Computed values

revPBE+D3(BJ) predicts that 2H-zinc sulfide (biaxially strained by +3% in the (0001) plane, cell otherwise fixed) has an effective mass of electrons of 0.18 m₀. Experimentally, unstrained ZnS (P63mc) has an electron mass of 0.28 m_e (experimental value quoted from Madelung's 1992 compilation).
PET-OMAD-S (machine-learned potential) gives Fe$_{2}$BaP$_{2}$ (I4/mmm) a compression modulus of 78 GPa.
PBE+D3(BJ) gives B1 calcium sulfide a V/N of 22.3 Å³/atom. As measured, CaS (Fm-3m) has a volume of 23.03 Å³/atom (diffraction).
PBE gives zincblende cadmium selenide (F-43m) (pressurized to 3 GPa) a V/N of 28.1 Å³/atom. In the lab, CdSe (P63mc) at ambient pressure shows a volume of 28.05 Å³/atom (diffraction).
PBE predicts that rutile germanium dioxide (-3.6% biaxial strain parallel to (001)) has a V/N of 9.5 Å³/atom. As measured, unstrained GeO2 (P42/mnm) has a volume of 9.26 Å³/atom (diffraction).
PBEsol predicts that fluorite-type In$_{2}$Au (+3% biaxial strain parallel to (111)) (remark: doubtful) has an electrical resistivity at 300 K of 8.2 μΩ·cm. In the lab, unstrained In2Au (Fm-3m) shows a resistivity of 6.3 μΩ cm (273 K).
r2SCAN gives VP (P63/mmc) (on the lattice of TiP) an average nearest-neighbor distance of 2.466 Å and an average distance from the V site to its 6 nearest neighbors of 2.493 Å.
r2SCAN predicts that delta-titanium hydride (Fm-3m) has a density of electronic states g(E) within roughly 0.2 eV on either side of the Fermi level of 0.552 states/eV per atom, an average band velocity magnitude at E$_{F}$ of 1.981 10⁵ m/s, a directionally averaged bare plasma frequency of 2.951 eV and a product of resistivity and electron mean free path, averaged over directions of 10.85 10⁻¹⁶ Ω m².
LAK predicts that Pb$_{3}$MgS$_{4}$ (Pm-3m) (remark: doubtful: the cell and its end members may not have kept one structure) has an excess enthalpy over a mechanical mixture of Fm-3m PbS and Fm-3m MgS of 156.2 meV/atom.
LDA (VWN) predicts that alpha-alane (aluminum hydride) (pressurized to 15 GPa) has an effective mass of electrons of 0.33 m₀.
PBEsol gives NaK$_{7}$O$_{4}$ (P-43m) (remark: doubtful: the cell and its end members may not have kept one structure) an excess enthalpy over a mechanical mixture of Fm-3m Na$_{2}$O and Fm-3m K$_{2}$O of 23.70 meV/atom.
MEAM (force field) gives Cu3Au-type PtCu$_{3}$ a ΔE$_{mix}$ vs. Fm-3m Pt and Fm-3m Cu of -111.4 meV/atom.
PBEsol predicts that Ru$_{2}$LuSi$_{2}$ (I4/mmm) has a V/N of 15.9 Å³/atom. In experiments on it, the volume is 16.06 Å³/atom (diffraction).
PBEsol gives cubic aluminum phosphide a V/N of 20.4 Å³/atom.
PET-OMat-S (machine-learned potential) gives TiP-type zirconium monoarsenide (pressurized to 4 GPa) a V/N of 20.0 Å³/atom. Experiment gives ZrAs (P63/mmc) at ambient pressure a volume of 20.16 Å³/atom (diffraction).
RPBE gives MgB2C2 (P-3m1) a calculated E$_{g}$ of 2.10 eV.
PBEsol predicts that rhombohedral barium titanate (R3m) (pressurized to 2.5 GPa) (remark: doubtful) has a mean κ$_{lat}$ (T = 300 K) of 5.749 W m-1 K-1, a lattice thermal conductivity κ$_{⊥}$ (normal to c) at 300 K of 5.713 W m-1 K-1, a c-axis κ$_{lat}$ at 300 K of 5.819 W m-1 K-1 and a κ$_{l}$,avg (300 K, no isotope scattering) of 5.772 W m-1 K-1. In the lab, BaTiO3 (P4mm) at ambient pressure shows a thermal conductivity of 3 W/(m K) (ceramic), a thermal conductivity of 3.9 W/(m K) (single crystal, in the basal plane, 295 K, frequency-domain thermoreflectance) and a thermal conductivity of 4 W/(m K) (along c, 300 K, steady state).
PET-OMAD-S (machine-learned potential) predicts that silver gallium telluride (I-42d) has a C$_{44}$ of 23.30 GPa, a highest Gamma-point phonon wavenumber of the calculated cell of 198.9 cm⁻¹, a Poisson's ratio (Hill) of 0.333, a v$_{L}$ (polycrystal) of 3.398 km s⁻¹, a transverse sound velocity v$_{t}$ of the polycrystalline aggregate of 1.701 km s⁻¹ and a Debye temperature Θ$_{D}$ from the average sound velocity of 182.8 K. Experiment gives it a longitudinal speed of sound of 2.99 km/s and a Debye temperature of 212 K (chalcopyrite).
r2SCAN predicts that TaMoC$_{2}$ (P-3m1) has a V/N of 11.1 Å³/atom.
PBEsol gives TiW2 (I4/mmm) a ρ$_{0λ}$ within the basal plane of 5.389 10⁻¹⁶ Ω m² and a (ρλ)_c of 12.00 10⁻¹⁶ Ω m².
PBE gives Na$_{4}$HCl$_{3}$ (Pm-3m) a relative permittivity ε$_{r}$ (electronic contribution, averaged over directions) of 2.606, a directionally averaged long-wavelength refractive index of 1.614 and a double refraction (n$_{e}$ − n$_{o}$) of 0.000.
PET-OMAD-S (machine-learned potential) predicts that Hg$_{3}$Sr$_{2}$Ba (P-3m1) has a compression modulus of 29 GPa.
PBE+D3(BJ) predicts that B1 magnesium oxide (pressurized to 6 GPa) has a V/N of 8.9 Å³/atom. As measured, MgO (Fm-3m) at ambient pressure has a volume of 9.34 Å³/atom (300 K, diffraction).
PET-OMAD-S (machine-learned potential) gives AgLaSb$_{2}$ (P4/nmm) a Hill shear modulus of 28.71 GPa, a polycrystalline Young's modulus (Hill) of 75.28 GPa, a C$_{11}$ of 108.9 GPa, a C$_{12}$ of 58.09 GPa, a C$_{13}$ of 44.72 GPa and a C$_{33}$ of 90.89 GPa.